Calculated properties

Crystal; Symmetry; Functional; Remark; V/N [Å^3/atom]; lab value
Cs3KS2; P-4m2; PET-MAD-S 1.6 (machine-learned potential); -; 42.8; -
Ni5O8; C2/m; GGA-PBEsol; "not the ground state; doubtful"; 9.2; -
BaPdZnAl; R3m; r²SCAN+SOC; -; 24.9; -
L12 Pd3Sn; -; PET-OMat-S+D3(BJ) (machine-learned potential); -; 15.8; volume 15.71 Å³/atom (diffraction)